{"formula": "ordered Cd1.5Hg0.5MnTe3", "sg": "P3m1", "xc": "HSE06", "remark": "not the ground state", "atomic volume [Å³ per atom]": 34.5}
{"formula": "Mg3PI3", "sg": "Pm", "xc": "PBEsol", "atomic volume [Å³ per atom]": 33.8}
{"formula": "CaRu2BGe2", "sg": "P4/mmm", "xc": "PET-OMAD-S (machine-learned potential)", "atomic volume [Å³ per atom]": 15.5}
{"formula": "barium metaniobate", "sg": "C2/m", "xc": "MACE-MPA-0 (machine-learned potential)", "atomic volume [Å³ per atom]": 16.4, "experiment": "BaNb2O6 (P21/c): volume 13.86 Å³/atom (diffraction)"}
{"formula": "RbLiTeI6", "sg": "P312", "xc": "PET-MAD-S 1.6 (machine-learned potential)", "atomic volume [Å³ per atom]": 46.9}
{"formula": "ordered CdS0.4Te0.6", "sg": "I-4m2", "xc": "PBEsol+D3(BJ)", "atomic volume [Å³ per atom]": 29.2}
{"formula": "Rb2KTeH", "sg": "P4/mmm", "case": "uniaxial strain ε = +1% along [100]", "xc": "WC", "atomic volume [Å³ per atom]": 32.9}
{"formula": "Mg3Sc3Cu2", "sg": "P-62m", "xc": "PET-OMat-S (machine-learned potential)", "atomic volume [Å³ per atom]": 20.2}